Computed values

Crystal	Space group	Case	expt.	Method	Computed band gap [eV]
MgScGaO4	R3m	+1.5% uniaxial strain along [0001]	-	DFT-LDA	3.21
In4Te2SeS	P3m1	-	-	HSEsol	0.70
HfAsI	P3m1	-	-	GW (G0W0@PBE)	1.72
ZnGeO3	Cm	on the lattice of ZnSnO3	-	DFT (r2SCAN)	0.00
ordered PbSe0.5Te0.5	R-3m	-	PbSe0.5Te0.5 (alloy, Fm-3m): band gap = 0.3 eV (300 K, optical gap)	HSE06@PBE	0.77
YOI	P4/nmm	-	-	HSE06@PBE	4.45
YScO3	R-3c	-	YScO3 (amorphous): band gap = 6.0 eV (film)	r²SCANh	5.33
Mg2TiSiO6	R3	at 9 GPa	-	r²SCAN0	6.32
SnZnO2	R-3m	-	-	DFT (PBE)	0.00
SnWO5	Pmn21	-	-	LAK	1.31
InAl2As3	P3m1	-	-	hybrid DFT (HSE06)	1.69
InAs	F-43m	at 3 GPa	InAs (sphalerite, F-43m) at ambient pressure: band gap = 0.36 eV (at Γ)	DFT (PBE)	0.00